DFT results

At the DFT (LDA) level, BaHfN₂O₈ in P-3m1 shows a calculated energy band gap of 3.06 eV.
According to DFT (LDA), Cu₃Al₅ in Pmmm has a N(E) within ~0.2 eV of E_F of 0.334 states/eV per atom.
At the DFT (LDA) level, PuGa in Pm-3m (remark: without LO-TO splitting) shows a top zone-centre optical mode of 153 cm^-1.
At the PBEsol+DMFT level, CsMnBiCl₆ in P312 shows a largest paramagnetic-state d-shell local moment at long times of 4.858 μB and a largest instantaneous d-electron local moment of 4.872 μB.
At the LAK level, MgScNO in Pbcm (under an applied pressure of 6 GPa) shows an effective mass of electrons of 0.68 m0.
At the DFT (r2SCAN) level, CaY₂ZrO₆ in R3 shows a mean atomic volume of 14.1 Å³ per atom.
According to DFT (r2SCAN), YRh₃B₂ in P6/mmm has a N(E) within ~0.2 eV of E_F of 0.386 states/eV per atom, a G_H of 115.9 GPa, an E_VRH of 296.5 GPa, an elastic stiffness constant C11 of 404.2 GPa, an elastic stiffness constant C12 of 116.8 GPa and an elastic stiffness constant C13 of 163.4 GPa.
At the SevenNet-0 (machine-learned potential) level, CeRhCoSnSi in Imm2 shows a lowest optical-branch frequency at the BZ center (negative for an imaginary mode) of 73.06 cm^-1.
According to HSE12s+SOC, MoP in P63/mmc has a N(E) within ~0.4 eV of E_F of 0.337 states/eV per atom.
At the HSE06+D3 level, N in Immm (under an applied pressure of 3 GPa) (remark: doubtful) shows a directional harmonic mean hole mass ⟨1/m_h*⟩⁻¹ of 3.522 m0.
At the N12 level, Cu2SnBi in P-6m2 (remark: doubtful: it includes the strain energy of another functional's geometry) shows a total energy with respect to the P-3m1 configuration with 50% unlike-atom pairs of 0.019 meV per atom.
At the PET-OMAD-S (machine-learned potential) level, Nb₄MoSi₃C₈ in P3m1 (under biaxial strain of -0.8% in the (0001) plane) shows a mean atomic volume of 12.3 Å³ per atom.
According to rev-vdW-DF2, PtAgCu₆ in P4/mmm (remark: doubtful) has a N(E) within ~0.2 eV of E_F of 0.271 states/eV per atom.
At the hybrid DFT (HSE06) level, CsLiTeBr₄Cl₂ in C2 (under an applied pressure of 8 GPa) shows a calculated smallest valence-to-conduction band gap at the same k-point of 3.025 eV and a directional harmonic mean hole mass ⟨1/m_h*⟩⁻¹ of 0.771 m0.
At the hybrid DFT (HSE06) level, LiBaTeF in P4/nmm shows a calculated energy band gap of 3.38 eV.
According to DFT-PBEsol, B1 CaO (under biaxial strain of -3.6% in the (110) plane) has a mean atomic volume of 12.9 Å³ per atom. Measurements on unstrained CaO (Fm-3m) find a volume of 13.92 Å³/atom (298 K, diffraction).
According to WC, MnFe₄Pt₃Pd₄ in Pmmm (remark: not the ground state) has a calculated energy band gap of 0.00 eV.
According to hybrid DFT (HSE06), MgZn₃W₄Se₁₆ in C2 has a calculated energy band gap of 0.32 eV.
At the r2SCAN0 level, FrLiHgTe₂ in I-4m2 shows a calculated energy band gap of 2.18 eV.
At the HISS+SOC level, C₁₂H₁₂Te₄ in C2/m (under an applied pressure of 4.5 GPa) shows a calculated smallest valence-to-conduction band gap at the same k-point of 0.871 eV.
At the rSCAN level, B2 SrO (under an applied pressure of 10 GPa) (remark: doubtful) shows a directional harmonic mean hole mass ⟨1/m_h*⟩⁻¹ of 0.811 m0.
According to DFT (r2SCAN), Cr4Al3 in I4/mmm (-1.6% biaxial strain in the (001) plane) (remark: doubtful) has a cell parameter a of 2.945 angstrom, a c of 21.23 angstrom, a theoretical density of 5.212 g/cc, a mean nearest-neighbour (NN) spacing of 2.521 angstrom, a shortest Al nearest-neighbour distance of 2.561 angstrom and a maximum distance from Al to its first-shell neighbors of 3.281 angstrom.
At the SevenNet-l3i5 (machine-learned potential) level, Hg3Zn3Se5Te in P3m1 shows a G_H of 15.16 GPa, an E_VRH of 40.91 GPa, an elastic stiffness constant C11 of 64.14 GPa, an elastic stiffness constant C12 of 37.18 GPa, an elastic stiffness constant C13 of 30.52 GPa and an elastic stiffness constant C33 of 83.13 GPa.
At the DFT-PBEsol level, YIr₂Si₂ in P4/nmm shows a mean atomic volume of 16.4 Å³ per atom. As measured, it has a volume of 16.12 Å³/atom (293 K, diffraction).